Simulation summary

According to PET-OMat-S (machine-learned potential), a (0 0 1)-oriented ZnPt surface (space group P2_13) (7.3 Å thick layer) has a surface energy σ of 1.14 J/m².

At the RPBE level, a (1 1 0)-oriented ordered Mg0.5Cd0.5Se surface (space group I-42d) (10.6 Å thick layer) shows a valence band maximum below the vacuum level of 5.90 eV.

According to r2SCAN meta-GGA, the (0 1 0) surface of demicheleite-(I) (bismuth sulfoiodide) (8.4 Å thick layer) has a valence band maximum below the vacuum level of 6.30 eV. Experiment gives BiSI (Pnma) an ionisation energy of 6.1 eV (approximate, BiOI contamination on sample surface).

According to WC, the point defect As(O) (next to 2 Ti) in Ti3SiO8 (space group P-4m2) (1-in-16 replacement) has a total spin magnetic moment of the cell of 1 μ_B and a maximum spin magnetic moment on a single atom of 0.286 μ_B.

At the DFT (PBE) level, the (001) surface of MnP-type NiSi (space group Pnma) (11.2 Å film) shows a work function Φ of 4.45 eV. Experimentally, NiSi (Pnma) has a work function of 4.82 eV.

According to DFT (PBEsol), a (001) slab of silver (Ag) (≈10 Å thick, Ag → Ti substitution at the outermost Ag sites) has an average nearest-neighbour interatomic distance of 2.846 Å, a distance between the outermost atomic planes of 8.042 Å and a distance from a substituent to the closest unsubstituted atom of the slab of 2.840 Å.

According to optB88-vdW, a (0 0 1)-oriented ordered Zr0.2Ti0.8N surface (space group Immm) (7.6 Å thick layer) has a work function Φ of 3.38 eV.

At the vdW-DF-cx level, alpha-cesium chloride (space group Pm-3m) shows an atomic volume of 32.6 Å3/atom. As measured, it has a volume of 35.04 Å³/atom (diffraction).

At the DFT (PBE) level, Al3AsP2O12 (space group C2) (remark: doubtful) shows a hole conductivity effective mass (directional harmonic mean) of 7.535 m_0.

At the PET-OMat-S (machine-learned potential) level, K2Li2HfTiN4 (space group I-42m) shows an atomic volume of 16.5 Å3/atom.

According to DFT (PBE), the neutral point defect Hf(S) in Hf2CS (space group R-3m) (28-atom supercell, elemental reference states) has a formation energy of 7.99 eV.

At the DFT (PBE) level, ordered Zr0.25Ti0.75N (space group C2/m) shows an atomic volume of 10.3 Å3/atom.

At the DFT (PBE) level, the neutral point defect V(Na) in NaBi (space group P4/mmm) (calculated in a cell of 32 atoms) shows a DOS near EF (about ±0.4 eV) of 0.427 states/eV per atom.

At the DFT (PBEsol) level, Sr substituting for Ca in CaScPt4 (space group F-43m) (1 in 4) shows a cell parameter a of 7.533 Å, an average distance from the impurity site to the 16 nearest atoms of 3.192 Å and a relative change in volume per atom of 0.836 %.

According to DFT (PBE), a (11-20)-oriented Na2HCl surface (space group R-3m) (3.7 Å thick layer) (remark: doubtful: it includes the strain energy of another functional's geometry) has a surface energy σ of 0.23 J/m².

According to DFT (PBE), a 2D form of Zr2TiSe6 has an average nearest-neighbour interatomic distance of 2.618 Å, a distance between the outermost atomic planes of 3.136 Å, a cell parameter a of 6.444 Å, a mean bond length at the Ti site for 6-fold coordination of 2.596 Å and a mean bond length at the Zr site for 6-fold coordination of 2.692 Å.